monoclinic Li3SiF7 [Cm] was studied in GGA-PBEsol, where its volume per atom equals 12.1 A^3/atom.
Within HSE, monoclinic NbFeIrNi [P2/m] is found to have a volume per atom of 13.6 A^3/atom.
tetragonal Hf2Nb2In [I4/mmm] was studied in PET-OMat-S (machine-learned potential), where its volume per atom equals 20.5 A^3/atom.
Within GGA-PBEsol, KCuTe [P63/mmc] is found to have a volume per atom of 28.0 A^3/atom. Measurements on KCuTe (P63/mmc) find a volume of 28.57 Å³/atom (diffraction).
YAgAs [P63/mmc] was studied in HSE, where its volume per atom equals 20.9 A^3/atom.
Mg2Cd3HgS6 [P3m1] was studied in LDA, where its volume per atom equals 23.8 A^3/atom.
rhombohedral CdSe [R3m] was studied in Stillinger-Weber (force field), where its volume per atom equals 27.7 A^3/atom. When CdSe (P63mc) is measured, the volume is 28.05 Å³/atom (diffraction).
orthorhombic Pt2CuLi [Pmmm] was studied in HISS+SOC, where its volume per atom equals 13.5 A^3/atom.
Within PET-OMat-S (machine-learned potential), GaBAs2 [R3m] (+0.5% biaxial strain in the (10-10) plane) is found to have a volume per atom of 18.8 A^3/atom.
NaInPbO4 [I-4] was studied in r²SCAN, where its volume per atom equals 18.9 A^3/atom.
Within optB88-vdW, tetragonal Hg3ZnS4 [I-42m] is found to have a volume per atom of 25.0 A^3/atom.
Ga4PSb3 [P-4m2] was studied in PET-OMat-S+D3(BJ) (machine-learned potential), where its volume per atom equals 26.5 A^3/atom.
Within r²SCAN, orthorhombic Si3CSn2 [Imm2] is found to have a volume per atom of 20.6 A^3/atom.
hexagonal AlB2 [P6/mmm] was studied in r²SCAN, where its volume per atom equals 8.4 A^3/atom.
Within r²SCAN, monoclinic Mg2C3 [C2/m] (+2.4% strain applied along the [001] axis) is found to have a volume per atom of 10.9 A^3/atom.
Within LDA, Li2ClBr [R-3m] is found to have a volume per atom of 17.3 A^3/atom.